{"formula": "GaBP2", "sg": "P-4m2", "xc": "PBE", "cell volume per atom [Å³ per atom]": 16.2}
{"formula": "antifluorite dipotassium monosulfide", "xc": "PBEsol", "cell volume per atom [Å³ per atom]": 32.6, "experiment": "volume = 33.65 Å³/atom (diffraction)"}
{"formula": "SnInAu", "sg": "P4/nmm", "xc": "PBEsol", "cell volume per atom [Å³ per atom]": 24.0}
{"formula": "Pb2CaP2", "sg": "P-3m1", "xc": "PBEsol", "cell volume per atom [Å³ per atom]": 26.7}
{"formula": "Ni2YSi2", "sg": "I4/mmm", "xc": "LDA", "cell volume per atom [Å³ per atom]": 14.2, "experiment": "volume = 14.97 Å³/atom (diffraction)"}
{"formula": "trilithium antimonide", "sg": "Fm-3m", "case": "uniaxially strained by -1% along [111]", "xc": "r2SCAN", "cell volume per atom [Å³ per atom]": 17.2, "experiment": "unstrained Li3Sb (Fm-3m): volume = 17.64 Å³/atom (diffraction)"}
{"formula": "ordered Zn0.75Cd0.25S", "sg": "P-43m", "xc": "Stillinger-Weber (force field)", "cell volume per atom [Å³ per atom]": 21.1}
{"formula": "half-Heusler NiTiGe", "sg": "F-43m", "xc": "rSCAN", "cell volume per atom [Å³ per atom]": 14.7}